LDA predicts that AlPbO₂ (space group P6₃/mmc) (remark: doubtful: it includes the strain energy of another functional's geometry) has a formation energy from the elements of -1.46 eV/atom.

CHGNet 0.3.0+D3(BJ) (machine-learned potential) gives 19H-SiC (space group P3m1) (+1.5% biaxial strain in the (11-20) plane) a volume of 10.4 A^3/atom. In the lab, unstrained SiC (P3m1) shows a volume of 10.34 Å³/atom (diffraction).

PBE gives Hg3ZnSSe3 (space group R3m) a volume of 27.8 A^3/atom.

PBE predicts that 8H-ZnS (space group P6₃mc) (+1.5% [0001] uniaxial strain) has a strain energy per atom of 1.608 meV per atom and a uniaxial stress (tension positive) of 1.703 GPa.

PBEsol+D3(BJ) gives Li3Ag2F5 (space group Immm) (-1.6% biaxial strain in the (001) plane) a calculated smallest valence-to-conduction band gap at the same k-point of 1.011 eV.

PBE gives CaPbTi2O5Se (space group Amm2) (remark: doubtful) an average electron effective mass of 0.96 m_0.

WC predicts that WIr (space group Pm-3m) (on the lattice of WAg) has a N(E) within ~0.2 eV of EF of 1.711 states/eV per atom and a mean carrier speed at the Fermi energy of 4.237 10⁵ m/s.

PBEsol predicts that paratellurite (TeO₂) (remark: doubtful) has a reciprocal of the direction-averaged inverse hole effective mass of 1.825 m_0.

PBE predicts that IrPt₃Si₄ (space group Pm) (under biaxial strain of +1.2% in the (010) plane) has a calculated bandgap energy of 0.00 eV.

PET-MAD-S 1.6+D3(BJ) (machine-learned potential) predicts that SnSiO₄ (space group P-42₁m) (in the unit cell of SnGeO₄) has a single-crystal elastic constant C44 of 110.0 GPa, a Poisson's ratio (Hill) of 0.200, a vL (polycrystal) of 7.417 km s⁻¹, a transverse sound velocity vt of the polycrystalline aggregate of 4.544 km s⁻¹ and a Debye temperature derived from elastic moduli of 680.1 K.

PET-OMat-S (machine-learned potential) gives YAu₄In (space group F-43m) (remark: without LO-TO splitting) a highest-frequency Γ mode without LO–TO splitting of 202 1/cm.

rev-vdW-DF2 gives SnGe3Se4 (space group Pm) (+3% biaxial strain in the (001) plane) a volume of 25.6 A^3/atom.

PET-OMat-S (machine-learned potential) predicts that L12 TiCo₃ (space group Pm-3m) has a vL (polycrystal) of 5.882 km s⁻¹, a transverse sound velocity vt of the polycrystalline aggregate of 3.115 km s⁻¹ and a Debye temperature derived from elastic moduli of 460.5 K.

PBEsol predicts that rutile-type SiO₂ has a G_VRH of 211.5 GPa, an E_Hill of 511.8 GPa, a single-crystal elastic constant C11 of 424.5 GPa, a single-crystal elastic constant C12 of 200.5 GPa and a single-crystal elastic constant C13 of 184.7 GPa. Measurements on it find a shear modulus of 220 GPa (ultrasonic sound velocities), a Young's modulus of 531 GPa (ultrasonic sound velocities), a C11 of 453 GPa (stishovite (rutile structure), 298 K), a C12 of 211 GPa (stishovite (rutile structure), 298 K) and a C13 of 192 GPa (single crystal, Brillouin scattering).

SevenNet-l3i5 (machine-learned potential) gives Pb₂SnTiO₆ (space group P4/mmm) a volume of 13.3 A^3/atom.

GFN1-xTB (tight binding) gives wurtzite SiGe (-4.5% [11-20] uniaxial strain) a volume of 22.6 A^3/atom.

r²SCAN+D3(BJ)-ATM gives Ge₃N₄ (space group I-43d) a volume of 11.2 A^3/atom.

WC gives MgLaYO4 (space group I4mm) (at 6 GPa) a volume of 12.2 A^3/atom.

PBEsol predicts that α-NiS (space group P6₃/mmc) ((11-20) biaxial strain, ε∥ = +2.4%, ε⊥ = 0) has a ⟨dNN⟩ of 2.365 Å, a shortest S nearest-neighbour distance of 2.365 Å and a distance from S to its farthest first-shell neighbor of 2.400 Å.

LDA predicts that BPO₄ (space group I222) (+3% [100] uniaxial strain, lateral dimensions fixed) has an average electron effective mass of 0.63 m_0.

PET-OMat-S (machine-learned potential) gives MnFe₂Pt₄Ni₅ (space group P4mm) (-3% [001] uniaxial strain) a strain energy per atom of 5.044 meV per atom and a uniaxial stress (tension positive) of -3.984 GPa.

rev-vdW-DF2 gives Sn₂NF (space group Pmn2₁) (-2% [100] uniaxial strain) a length of lattice vector a of 3.410 Å, a lattice parameter b of 9.299 Å, a lattice parameter c of 4.707 Å, a theoretical density of 6.018 g/cc, a ⟨dNN⟩ of 2.244 Å and a shortest F nearest-neighbour distance of 2.311 Å.

PBE gives austenite (Fe) (remark: not the ground state) a N(E) within ~0.2 eV of EF of 1.479 states/eV per atom, a mean carrier speed at the Fermi energy of 3.750 10⁵ m/s, a spin polarisation in the vicinity of the Fermi level of 15.54 %, a G_VRH of 138.7 GPa, an E_Hill of 340.9 GPa and a single-crystal elastic constant C11 of 333.8 GPa. As measured, it has a Young's modulus of 120 GPa (austenite (fcc), 1185 K, dynamic technique) and a C11 of 154 GPa (fcc, 1428 K). As measured, Fe (α bcc, Im-3m) has a shear modulus of 82 GPa.

PBEsol predicts that cubic CaSnO₃ (under an applied pressure of 1.5 GPa) has a volume of 12.8 A^3/atom. When CaSnO3 (Pm-3m) at ambient pressure is measured, the volume is 10.97 Å³/atom (diffraction).

PBE+D3(BJ) gives AlB₅As₆ (space group Amm2) (under an applied pressure of 1 GPa) a distance from As to its farthest first-shell neighbor of 2.033 Å and a volume change of -3.508 %.

r²SCAN+D3(BJ) gives Ta₄Se₅S₃ (space group Cm) a formation energy from the elements of -1.06 eV/atom.

PET-OMAD-S (machine-learned potential) gives rock-salt BaS (space group Fm-3m) a volume of 31.9 A^3/atom. Experimentally, it has a volume of 32.58 Å³/atom (diffraction).

revPBE predicts that a free-standing 2D crystal of Nb₂MoReSeS₇ (isotropic in-plane strain of +1.5%) (remark: doubtful) has a work function φ of 5.33 eV.

PBE gives Si₂N₂O (space group Cmc2₁) (+1.2% [010] uniaxial strain) a static εr of 6.3. When unstrained Si2N2O (Cmc21) is measured, the static permittivity is 6.17 (dielectric measurement at 1 MHz).

PBEsol predicts that η-Fe₂C (under biaxial strain of +1.5% in the (100) plane) has a calculated bandgap energy of 0.00 eV.

SCAN predicts that GeSe (space group F-43m) has a N(E) within ~0.2 eV of EF of 0.146 states/eV per atom.

PBE predicts that AuCuSn₂ (space group Pmma) has a volume of 21.7 A^3/atom.